PBE0 predicts that Mg1 Pb2 S1 Se2 (space group #164) has a computed band gap of 1.59 eV.
HSE12 predicts that Ge1 In4 S3 (space group #139) (uniaxial strain ε = -1% along [100]) has a computed band gap of 0.00 eV.
r2SCAN gives Ti2N (space group P-31m) a computed band gap of 0.00 eV.
r2SCAN predicts that S2 Sr1 (space group #15) has a computed band gap of 1.74 eV. Experiment gives S2 Sr1 (C2/c) a band gap of 2.47 eV (nanostructure, diffuse reflectance).